Task: estimate the Stillinger-Weber (force field) result for tetragonal Cd6SeTe5 (space group P-4m2, #115) (remark: without LO-TO splitting).
Answer: highest zone-center phonon 237 cm-1

Q: What does GGA-PBEsol give for monoclinic Cd3Ca2Se4Te (space group Cm, #8) (+0.75% uniaxial strain along [100]) (remark: without LO-TO splitting)?
A: The highest zone-center phonon is 202 cm-1.

Q: What does SevenNet-l3i5 (machine-learned potential) give for hexagonal CoWGe (space group P63mc, #186) (remark: without LO-TO splitting)?
A: The highest zone-center phonon is 268 cm-1.

Q: What does HSE give for orthorhombic HZnOF (space group Pnma, #62) (remark: without LO-TO splitting)?
A: The highest zone-center phonon is 3741 cm-1.

Task: estimate the GGA-PBEsol result for Ruddlesden-Popper ZrBa2O4 (space group I4/mmm, #139) (+1% uniaxial strain along [100]) (remark: without LO-TO splitting).
Answer: highest zone-center phonon 536 cm-1

Q: What does WC give for orthorhombic Si2CSn (space group Fmm2, #42) (remark: without LO-TO splitting)?
A: The highest zone-center phonon is 684 cm-1.

Task: estimate the GGA-PBEsol result for tetragonal Sn2Rh (space group I4/mcm, #140) (-1% biaxial strain in the (001) plane) (remark: without LO-TO splitting).
Answer: highest zone-center phonon 233 cm-1

When unstrained HgSe (F-43m) is measured, the highest zone-centre phonon is 132 cm⁻¹ (far-infrared reflectivity).
Q: What does HSE give for trigonal HgSe (mercury selenide) (space group P3221, #154) (-1.5% uniaxial strain along [1-100]) (remark: without LO-TO splitting)?
A: The highest zone-center phonon is 238 cm-1.

Task: estimate the r2SCAN+D3(BJ) result for Zn2SiGeSe6 (space group R3) (+1.5% uniaxial strain along [0001], other dimensions held) (remark: without LO-TO splitting).
Answer: highest zone-center phonon 360 cm-1

Q: What does PET-OMAD-S (machine-learned potential) give for tetragonal YSc6N7 (space group I4/mmm, #139) (remark: without LO-TO splitting)?
A: The highest zone-center phonon is 629 cm-1.

Q: What does LDA give for trigonal HfAgRbF6 (space group P312, #149) (remark: without LO-TO splitting)?
A: The highest zone-center phonon is 599 cm-1.

Q: What does GGA-PBEsol give for orthorhombic InB4N5 (space group Imm2, #44) (remark: without LO-TO splitting)?
A: The highest zone-center phonon is 1114 cm-1.

In experiments on AgInSe2 (I-42d), the highest zone-centre phonon is 219 cm⁻¹ (single crystal, polarised far-infrared reflectivity at room temperature).
Task: estimate the HSE result for chalcopyrite AgInSe2 (space group I-42d) (remark: without LO-TO splitting).
Answer: highest zone-center phonon 209 cm-1

Task: estimate the GGA-PBEsol result for cubic SnPd2Cu (space group Fm-3m, #225) (remark: without LO-TO splitting).
Answer: highest zone-center phonon 183 cm-1

Task: estimate the GGA-PBEsol result for Cu2ZnGeTe4 (space group I-4) (+1% biaxial strain in the (110) plane) (remark: without LO-TO splitting).
Answer: highest zone-center phonon 209 cm-1

Q: What does MACE-MPA-0 (machine-learned potential) give for cubic Cr4MnCdSe8 (space group F-43m, #216) (on the lattice of MgMnCr4Se8) (remark: without LO-TO splitting)?
A: The highest zone-center phonon is 273 cm-1.

Task: estimate the GGA-PBEsol result for orthorhombic Zn2Cd2S3Se (space group Amm2, #38) (remark: without LO-TO splitting).
Answer: highest zone-center phonon 304 cm-1

Q: What does LDA give for tetragonal In2AgCuS4 (space group I-4, #82) (remark: without LO-TO splitting)?
A: The highest zone-center phonon is 329 cm-1.

Q: What does r²SCAN give for monoclinic ordered Zr0.25Ti0.75Si (space group Cm, #8) (remark: without LO-TO splitting)?
A: The highest zone-center phonon is 468 cm-1.

Q: What does GGA-PBEsol give for tetragonal Al7Rh (space group P4/mmm, #123) (remark: without LO-TO splitting)?
A: The highest zone-center phonon is 356 cm-1.

Task: estimate the PET-OMAD-S (machine-learned potential) result for rhombohedral Ga2In2PAs3 (space group R3m, #160) (remark: without LO-TO splitting).
Answer: highest zone-center phonon 317 cm-1

Task: estimate the GGA-PBEsol result for orthorhombic Zr4CN3 (space group Amm2, #38) (remark: without LO-TO splitting).
Answer: highest zone-center phonon 619 cm-1

In the lab, unstrained MgAl2O4 (cubic spinel, Fd-3m) shows a highest zone-centre phonon of 768 cm⁻¹ (single crystal, confocal Raman).
Q: What does r²SCAN give for magnesium aluminate spinel (-3% uniaxial strain along [111]) (remark: without LO-TO splitting)?
A: The highest zone-center phonon is 792 cm-1.

Q: What does LDA give for trigonal Na2CsI3 (space group P-3m1, #164) (remark: without LO-TO splitting)?
A: The highest zone-center phonon is 175 cm-1.

Task: estimate the PET-OMAD-S (machine-learned potential) result for hexagonal Ti4GeC2P (space group P-6m2, #187) (remark: without LO-TO splitting).
Answer: highest zone-center phonon 619 cm-1

Q: What does r²SCAN give for triclinic ZnMgSi2Sb3P (space group P1, #1) (+1.6% uniaxial strain along [001]) (remark: without LO-TO splitting)?
A: The highest zone-center phonon is 416 cm-1.

Task: estimate the PET-OMat-S (machine-learned potential) result for tetragonal PdNiTi2 (space group P4mm, #99) (remark: without LO-TO splitting).
Answer: highest zone-center phonon 252 cm-1

Q: What does GGA-PBEsol give for CdInGaSe2Te2 (space group C2) (at 3 GPa) (remark: without LO-TO splitting)?
A: The highest zone-center phonon is 245 cm-1.

Q: What does r²SCAN give for rhombohedral YIn2Sc2N5 (space group R-3m, #166) (remark: without LO-TO splitting)?
A: The highest zone-center phonon is 629 cm-1.

Task: estimate the MEAM (force field) result for α-Ti (space group P63/mmc) (-1% uniaxial strain along [11-20]) (remark: without LO-TO splitting).
Answer: highest zone-center phonon 257 cm-1

Q: What does r²SCAN give for tetragonal Cd3Zr2 (space group P4/nmm, #129) (remark: without LO-TO splitting)?
A: The highest zone-center phonon is 193 cm-1.

Experimentally, CuSbS2 (orthorhombic chalcostibite, Pnma) has a highest zone-centre phonon of 332 cm⁻¹ (film, Raman spectroscopy).
Task: estimate the GGA-PBEsol result for chalcostibite CuSbS2 (space group Pnma) (-0.8% uniaxial strain along [010]) (remark: without LO-TO splitting).
Answer: highest zone-center phonon 345 cm-1